Within BLYP, cubic BaTiO3 [Pm-3m] is found to have a theoretical Eg^dir of 1.797 eV. In the lab, BaTiO3 (Pm-3m) shows a band gap of 3.41 eV (thermal gap from high-temperature equilibrium conductivity (above 600 C), conductivity minimum vs PO2).

strontianite (SrCO3) was studied in GGA-PBEsol, where its theoretical Eg^dir equals 4.371 eV.

Within GGA-PBEsol, MgGeO3 ilmenite (at 2.5 GPa) is found to have a theoretical Eg^dir of 4.187 eV. Experimentally, MgGeO3 (Pbca) at ambient pressure has an optical gap of 5.68 eV (polycrystal, 295 K, diffuse reflectance).

ordered Ge0.25Si0.75O2 [Immm, #71] ((010) biaxial strain, ε = -1.5%) was studied in r²SCAN, where its theoretical Eg^dir equals 5.336 eV.

Ge1 O6 Si2 [C222, #21] (uniaxial strain ∥ [100]: +2.4%) was studied in HSE06@PBE, where its theoretical Eg^dir equals 6.643 eV.

Ga1 In1 S3 [Cm, #8] was studied in GW (G0W0 from PBE), where its theoretical Eg^dir equals 2.189 eV. Experimentally, Ga1 In1 S3 (P61) has a band gap of 2.73 eV (imaging spectroscopic ellipsometry).

Ruddlesden-Popper Ba2PbO4 [I4/mmm, #139] (sheared by +1.8% between the [001] and [110] axes) was studied in HSE06@PBE, where its theoretical Eg^dir equals 2.840 eV.

Hf1 O5 W1 [Pmma, #51] (at 5 GPa) was studied in WC (remark: doubtful: the gap is so narrow that the bands may be crossed or inverted), where its theoretical Eg^dir equals 0.077 eV.

ordered InGa0.5Al0.5O3 [P-6m2, #187] was studied in GW (G0W0 from PBE), where its theoretical Eg^dir equals 3.788 eV.

Cl6 Pb1 Sn1 [R3, #146] was studied in HSE, where its theoretical Eg^dir equals 3.803 eV.

Within GGA-PBE, Al1 O6 Sc3 [R3, #146] (lattice fixed to that of In3AlO6) is found to have a theoretical Eg^dir of 4.153 eV.

R-Nb2O5 ((001) biaxial strain, ε = -1%) was studied in GGA-PBE (remark: doubtful: the pseudopotential, basis or grid may have caused an error), where its theoretical Eg^dir equals 3.118 eV. In experiments on unstrained Nb2O5 (orthorhombic, Pbam), the band gap is 3.5 eV.

Within HSE06@PBE, As1 Mg3 P1 [Pmm2, #25] (+3% (001) biaxial strain, out-of-plane dimension fixed) is found to have a theoretical Eg^dir of 1.703 eV.

Ba2 F12 Ge1 Pb1 [C2/m, #12] (under uniaxial strain of -4.5% in the [010] direction, other dimensions fixed) was studied in HSE06@PBE, where its theoretical Eg^dir equals 5.575 eV.

An atomically thin sheet of Ge1 Sb2 Se1 Te3 was studied in PBE0@PBE, where its theoretical Eg^dir equals 1.544 eV.

Within PBE0@PBE, I5 Pb2 Rb1 [I4/mcm, #140] is found to have a theoretical Eg^dir of 3.456 eV.